DFT-PBEsol run on D019 WIr3 (space group P63/mmc), (10-11) surface, 6.4 Å film (remark: doubtful) finished: density of states within about 0.2 eV of the Fermi level = 0.918 states/eV per atom
DFT-HSE06 run on ReRa2AgS4O2 (space group I4/mmm, #139) finished: computed band gap = 0.00 eV
PET-OMAD-S (machine-learned potential) run on Ta2HfK3O9 (space group P-3m1, #164), substitutional Ru impurity at the Ta site (Ru_Ta), 1 of 6 replaced finished: substitution energy = 6.04 eV
DFT (LDA) run on Al5GaP3Sb3 (space group Pmm2, #25), neutral Al vacancy defect (v_Al) (next to 4 P), pure-element reservoirs, 24-atom supercell (remark: doubtful: it includes the strain energy of another functional's geometry) finished: formation energy = 4.49 eV
HISS run on AgAuZr2 (space group I4/mmm, #139), (100) surface, d_slab = 4.2 Å (remark: doubtful) finished: density of states within about 0.2 eV of the Fermi level = 0.673 states/eV per atom
DFT-r2SCAN run on PdNaKSe2 (space group Cmc21, #36), (110) surface, d_slab = 7.1 Å finished: electron affinity = 3.13 eV
DFT-HSE06 run on Y3Sc4AlN8 (space group P2), neutral Sc-on-Y antisite (site 3 of 3), 32-atom cell finished: computed widest gap near the Fermi level = 1.197 eV, computed gap between filled and empty levels = 1.197 eV
r2SCAN+SOC run on PtTa (space group Pmma, #51), (001) surface, d_slab = 14.9 Å finished: computed band gap = 0.00 eV; vs measured: bulk PtTa (phase not stated): band gap 0 eV (a metal, no gap)
DFT-HSE06 run on Pd3Ca2, (110) thin film, thickness ~9 Å, La replacing the outermost Ca atoms (remark: doubtful: this k-mesh is coarse for a metal) finished: work function = 3.23 eV
DFT-PBEsol run on Na3TeF (space group Pm-3m) finished: lattice constant a = 4.674 Å, density = 3.507 g/cm³, mean distance to the nearest neighbour = 2.530 Å, mean distance from Na to its 2 nearest neighbours = 2.337 Å; vs measured: a = 4.703 Å (powder, X-ray diffraction)
DFT-PBEsol run on Ni2Sc3Mg2, (110) thin film, slab thickness of about 11 Å, surface indexed in the ordered cell finished: work function = 3.66 eV
DFT-PBEsol run on AlMo3V3 (space group P-1, #2) finished: volume = 14.2 Å³/atom
rev-vdW-DF2 run on GaNi6Mn (space group P-6m2, #187) finished: density of states within about 0.4 eV of the Fermi level = 1.143 states/eV per atom, spin polarisation near the Fermi level = -2.99 %, largest spin moment on one atom = 3.037 μB
DFT-HSE06 run on RuTaO4 (space group I41md, #109), (110) surface, d_slab = 4.8 Å (remark: doubtful: it includes the strain energy of another functional's geometry) finished: surface energy = 1.42 J/m2
DFT-r2SCAN run on Cd6S4SeTe (space group P1, #1), substitutional Mn impurity at the Cd site (Mn_Cd) (next to 2 S, 1 Se and 1 Te), 1 of 12 replaced finished: net spin moment of the cell = 5 μB, largest spin moment on one atom = 4.386 μB
r2SCAN+rVV10 run on Hg3MgS3Se (space group R3m, #160), (11-20) surface, d_slab = 10.4 Å (remark: doubtful: it includes the strain energy of another functional's geometry) finished: surface energy = 0.41 J/m2
DFT-PBEsol run on Ba3AlN3 (space group P63/m), (0001) surface, 11.1 Å film finished: computed band gap = 0.61 eV
DFT-PBEsol run on Bi2CaO4 (space group C2/m, #12), (001) surface, d_slab = 18.3 Å finished: surface energy = 0.26 J/m2
MACE-MPA-0 (machine-learned potential) run on Au6Cu7 (space group R-3m) (remark: without LO-TO splitting) finished: highest zone-center phonon frequency = 265 cm-1
DFT-PBEsol run on TaTlRbSBr5 (space group Imm2, #44) finished: mean electron effective mass = 0.98 m_e
DFT-HSE06 run on Bi2CaO6 (space group P-31m, #162) finished: computed widest gap near the Fermi level = 2.638 eV, computed gap between filled and empty levels = 2.638 eV
PET-OMAD-S (machine-learned potential) run on AlZn2CaSi (space group I-4m2, #119), (100) surface, d_slab = 6.0 Å finished: surface energy = 0.96 J/m2
DFT-r2SCAN run on NiIrSi (space group F-43m, #216), (110) surface, d_slab = 15.4 Å finished: mean distance to the nearest neighbour = 2.340 Å, distance between the film's outermost nuclei = 13.45 Å, shortest distance between two atoms = 2.314 Å
HSEsol run on IrV2C (space group R3m, #160), (11-20) surface, d_slab = 4.2 Å (remark: doubtful: it includes the strain energy of another functional's geometry) finished: surface energy = 3.58 J/m2
DFT-HSE06 run on BaSrZn2SiSn (space group P3m1, #156), neutral Zn antisite on the Sn site (Zn_Sn), periodic cell with 24 atoms finished: density of states within about 0.4 eV of the Fermi level = 0.274 states/eV per atom
HISS run on Al2CuNi2Ti (space group Amm2, #38), (010) surface, d_slab = 6.3 Å finished: density of states within about 0.2 eV of the Fermi level = 0.387 states/eV per atom
sX-LDA run on RbCO2 (space group Pbam), (010) surface, 11.3 Å film (remark: doubtful: it includes the strain energy of another functional's geometry) finished: surface energy = 1.80 J/m2
DFT-r2SCAN run on PdBaGe2 (space group R-3m, #166), (11-20) surface, d_slab = 12.8 Å finished: density of states within about 0.2 eV of the Fermi level = 0.426 states/eV per atom
r2SCAN+D3(BJ) run on InGaSeTe (space group P63mc), sheet, 2 layers (remark: doubtful) finished: electron affinity = 4.46 eV
TASK run on AuScBaSe3 (space group P21/m, #11), (010) surface, d_slab = 10.2 Å finished: ionization energy = 5.03 eV
rev-vdW-DF2 run on AlMg5Ca6 (space group C2/m, #12), neutral Ca vacancy defect (v_Ca) (next to 1 Al, 6 Ca and 7 Mg), periodic cell with 24 atoms finished: density of states within about 0.4 eV of the Fermi level = 0.794 states/eV per atom
DFT-r2SCAN run on Ca4Mg3CoS8 (space group Fmm2) finished: density = 2.696 g/cm³, mean distance to the nearest neighbour = 2.497 Å, lattice constant a = 7.666 Å, lattice constant b = 9.746 Å, lattice constant c = 18.09 Å, mean distance from Mg to its 5 nearest neighbours = 2.470 Å